Computed values

When In3AlGa2P6 [P31m] (-1% biaxial strain in the (0001) plane) is calculated with PBEsol, the lowest optical phonon at the zone centre (negative if imaginary) is 61.77 cm⁻¹.
When lithium niobite (LiNbO2) (at 1.5 GPa) is calculated with GW (G₀W₀@PBE), the theoretical band gap is 2.5 eV.
When trigonal Na2As2SnS6 [P-3, #147] is calculated with SevenNet-0 (machine-learned potential), the elastic constant C44 is 3.44 GPa, the Poisson's ratio (Hill average) is 0.329, the longitudinal speed of sound in a polycrystal is 3.154 km/s, the transverse speed of sound in a polycrystal is 1.594 km/s and the elastic Debye temperature is 185.0 K.
We ran PBEsol on D022 Mn3Ga [I4/mmm, #139] and found that its volume is 12 Å³ per atom.
We ran PBEsol on tetragonal YNi2B2C [I4/mmm, #139] (+3% biaxial strain in the (110) plane, other dimensions held) and found that its density of states within about 0.2 eV of the Fermi level is 0.505 states/eV per atom, its energy relative to the unstrained cell is 25.84 meV/atom and its mean in-plane stress, positive in tension is 12.22 GPa.
When zinc-blende GaP (-3% biaxial strain in the (001) plane) is calculated with GW (G₀W₀@PBE), the theoretical smallest direct gap is 2.511 eV. When unstrained GaP (F-43m) is measured, the smallest direct gap is 2.74 eV (approximate).
We ran AM05 on hexagonal Ni3CuAl2 [P-6m2, #187] and found that its energy of formation is -0.4 eV per atom.
We ran SCAN on orthorhombic Al5NP4 [Imm2, #44] (+0.8% uniaxial strain along [010]) and found that its theoretical smallest direct gap is 0.900 eV.
We ran PBE+U on orthorhombic EuIr3Pb6 [Cmcm, #63] and found that its volume is 26 Å³ per atom.
When CdP2 [I4122] (+3% shear strain between [110] and [001]) is calculated with PBEsol, the hole mass (harmonic mean over directions) is 0.665 m_e, the energy relative to the unstrained cell is 2.565 meV/atom and the shear stress is 1.257 GPa.
When hexagonal VMoS2Se2 [P-6m2, #187] (on the lattice of TaMoS2Se2) is calculated with PBE+D3(BJ), the mean distance to the nearest neighbour is 2.458 Å and the mean distance from the V site to its 6 nearest neighbours is 2.483 Å.
When Ruddlesden–Popper Sr3V2O7 [I4/mmm, #139] (+1% uniaxial strain along [001]) is calculated with PET-OMAD-S (machine-learned potential), the volume is 12 Å³ per atom.
We ran MACE-MPA-0 (machine-learned potential) on hexagonal Ta3MnS6 [P6_3/mcm, #193] and found that its energy of formation is -1.0 eV per atom.
When Al3AsSb2 [P3m1] (-1% biaxial strain in the (10-10) plane) is calculated with PET-OMAD-S (machine-learned potential) (remark: without LO-TO splitting), the top optical phonon is 353 cm⁻¹.
We ran PET-MAD-S 1.6 (machine-learned potential) on trigonal GaAlAsSb [P3m1, #156] and found that its volume is 26 Å³ per atom.
We ran PBE on hexagonal La2BiAlO6 [P-6m2, #187] and found that its mean electron mass is 0.59 electron masses.
We ran PBEsol on tetragonal Pb3ZrTi2O9 [P4mm, #99] and found that its hole mass (harmonic mean over directions) is 0.498 m_e.
When trigonal ordered Hg0.5Zn0.5S [P3m1, #156] (-1.2% biaxial strain in the (0001) plane) is calculated with PBEsol, the lattice constant a is 3.901 Å, the lattice constant c is 6.637 Å, the density is 6.267 g/cm³, the mean distance to the nearest neighbour is 2.367 Å, the shortest distance from S to its first shell of neighbours is 2.305 Å and the longest distance from S to its first shell of neighbours is 2.515 Å.
When HfPtS4 [P3m1] (on the lattice of HfSnS4) is calculated with r²SCAN+rVV10 (remark: doubtful), the hole mass (harmonic mean over directions) is 1.632 m_e.
When ZrGeSi2O8 [C2] is calculated with r2SCAN, the energy of formation is -2.8 eV per atom.
When tetragonal SiS2 [I-42d, #122] (-4.5% uniaxial strain along [100], other dimensions held) is calculated with HSEsol, the theoretical band gap is 3.6 eV.
We ran r2SCAN on orthorhombic PbTiO3 [Amm2, #38] and found that its volume is 13 Å³ per atom. As measured, PbTiO3 (P4mm) has a volume of 12.63 Å³/atom (diffraction).
We ran PBEsol on hexagonal TaVN2 [P-6m2, #187] (remark: doubtful) and found that its density of states within about 0.2 eV of the Fermi level is 0.089 states/eV per atom.
We ran MACE-MPA-0+D3(BJ) (machine-learned potential) on tetragonal LaTiAl2O6 [I-42m, #121] and found that its lowest optical phonon at the zone centre (negative if imaginary) is -243.9 cm⁻¹.